Simulation summary

crystal & space group & case & method & remark & result & expt. \\
\hline
Ba2Mn2CuO5 & Cmmm & - & PBE+U & - & cell parameter a 3.954 Å; b-axis length 22.93 Å; c-axis lattice parameter 3.675 Å & - \\
monoclinic Co$_{2}$Ni$_{2}$GeSi$_{3}$ & No. 6 & -0.5% biaxial strain parallel to (001) & PET-OMat-S (machine-learned potential) & - & strain energy per atom 0.541 meV/atom; average in-plane normal stress (+ tensile, − compressive) -1.416 GPa & - \\
orthorhombic Hf$_{3}$ZrN$_{2}$ & No. 74 & - & SevenNet-l3i5 (machine-learned potential) & - & heat of formation -1.27 eV/atom & - \\
hcp Al & - & [1$\bar{1}$00], [11$\bar{2}$0] shear strain component = +1.5% & DFT-LDA & doubtful: the differences between the cells may be largely numerical noise or rounding & density of electronic states g(E) within roughly 0.2 eV on either side of the Fermi level 0.413 states/eV per atom; avg. Fermi velocity v$_{F}$ 15.11 10⁵ m/s & - \\
tetragonal CdTeMoO$_{6}$ & No. 113 & +2.4% biaxial strain parallel to (001) & PBE+D3(BJ) & - & cell parameter a 5.425 Å; c-axis lattice parameter 8.922 Å; crystallographic density D$_{x}$ 5.464 g/cm^3; mean NN distance 1.881 Å; smallest first-neighbour distance of tellurium 1.910 Å; maximum distance from Te to its first-shell neighbors 2.215 Å & unstrained CdTeMoO6 (tetragonal, P-421m): a = 5.286 Å, density = 5.59 g/cm³ (directly measured density) \\
trigonal Te & P3121 & +0.75% biaxial strain in the (0001) plane & r2SCAN+D3(BJ) & - & calculated energy gap 0.37 eV & unstrained Te (P3121): band gap = 0.33 eV (0 K) \\
monoclinic Ta$_{2}$NbWS$_{8}$ & No. 10 & - & DFT (PBE) & - & crystallographic density D$_{x}$ 6.384 g/cm^3; mean NN distance 2.422 Å; cell parameter a 6.189 Å; b-axis length 3.310 Å; c-axis lattice parameter 11.37 Å; β angle of the conventional unit cell 90.10 ° & - \\
orthorhombic ZrTi$_{2}$N$_{3}$ & No. 71 & +1% biaxial strain parallel to (010) & PET-OMat-S (machine-learned potential) & - & volume per atom 10.7 Å^3/atom & - \\
NiFe7N2 & P4/mmm & - & SevenNet-l3i5 (machine-learned potential) & - & heat of formation -0.07 eV/atom & - \\
rhombohedral InCo$_{3}$BiS$_{2}$ & No. 166 & +1.5% biaxial strain parallel to (0001) & DFT (PBEsol) & - & volume per atom 15.9 Å^3/atom & - \\
theta-Al$_{2}$O$_{3}$ & - & +1% biaxial strain parallel to (001) & rigid-ion Morse (force field) & without LO-TO splitting & highest-frequency Γ mode without LO–TO splitting 924 cm-1 & unstrained Al2O3 (corundum, R-3c): highest zone-centre phonon = 751 cm⁻¹ (ceramic, Raman backscattering) \\
orthorhombic Mn$_{2}$InB$_{2}$ & No. 65 & - & PET-OMat-S (machine-learned potential) & - & volume per atom 10.6 Å^3/atom & - \\
trigonal MgZnO$_{2}$ & No. 156 & -2.25% biaxial strain parallel to (0001) & WC & - & strain energy per atom 8.530 meV/atom; average in-plane normal stress (+ tensile, − compressive) -4.778 GPa & - \\
trigonal Hf$_{2}$Ti$_{2}$AlN$_{3}$ & No. 164 & ε$_{biax}$ = +1.5% in the (0001) plane, all other strains zero & DFT (PBE) & - & density of electronic states g(E) within roughly 0.4 eV on either side of the Fermi level 0.305 states/eV per atom & - \\
MoTiSi2 & R-3m & - & PET-OMat-S (machine-learned potential) & - & lowest optical phonon frequency at Γ (imaginary shown as negative) 120.2 cm-1 & - \\
Al2PAs & R3m & - & r2SCAN meta-GGA & - & calculated direct gap E$_{g}$,dir 2.619 eV & - \\
rhombohedral Hf$_{2}$V$_{3}$N$_{5}$ & No. 166 & - & MACE-MPA-0 (machine-learned potential) & - & volume per atom 9.9 Å^3/atom & - \\
rhombohedral LiBiO$_{3}$ & No. 167 & cell parameters taken from LiNbO$_{3}$ & HSE06@PBE & - & calculated energy gap 2.28 eV & unstrained LiBiO3 (Pccn): band gap = 1.63 eV \\
Zr$_{2}$InC MAX phase & - & [0001] axis strained uniaxially by -2% & PET-OMat-S (machine-learned potential) & - & volume per atom 18.3 Å^3/atom & - \\
rhombohedral Cd$_{3}$Hg$_{2}$S$_{3}$Se$_{2}$ & No. 160 & -1.5% biaxial strain parallel to (0001) & DFT (PBE) & - & strain energy per atom 3.347 meV/atom; average in-plane normal stress (+ tensile, − compressive) -1.294 GPa & - \\
WGeSi & Cm & +3% uniaxial strain along [010] & DFT (PBEsol) & - & calculated energy gap 0.00 eV & - \\
rhombohedral RuNiSi$_{4}$ & No. 166 & - & SCAN & - & volume per atom 13.8 Å^3/atom & - \\
hexagonal SiC & No. 187 & ε$_{biax}$ = +3.6% in the (0001) plane, all other strains zero & rev-vdW-DF2 & - & lowest optical phonon frequency at Γ (imaginary shown as negative) 62.57 cm-1 & - \\
tetragonal TiSi$_{3}$O$_{8}$ & No. 115 & uniaxial strain ∥ [001]: +2%, transverse dimensions constant & DFT (PBEsol) & - & electron effective mass m* 3.29 m₀ & - \\